At the r²SCAN level, rhombohedral lanthanum chromite (remark: not the ground state) shows a density ρ of 6.733 g/cm^3, an avg. NN distance r$_{NN}$ of 2.066 Å, a unit cell dimension a of 5.544 Å, a cell parameter along the c axis of 13.28 Å and a mean Cr–neighbor distance (6 nearest neighbors) of 1.979 Å. When it is measured, a = 5.53, c = 13.354 Å (diffraction). When LaCrO3 (perovskite, Pnma) is measured, the density is 6.74 g/cm³. According to r2SCAN+rVV10, Sc$_2$GeSb$_2$Te$_7$ (P$\bar{3}$m1) (biaxially strained by -1% in the (0001) plane) has a theoretical E$_g$ (direct) of 0.474 eV. At the HISS level, ZrAu3 (I4/mmm) shows a mean atomic volume of 18.2 Å³/atom. According to LDA+SOC, Sn$_3$S$_2$Se$_2$Te$_2$ (P3m1) has an electronic DOS in a window of about ±0.2 eV centered on the Fermi energy of 0.251 states/eV per atom.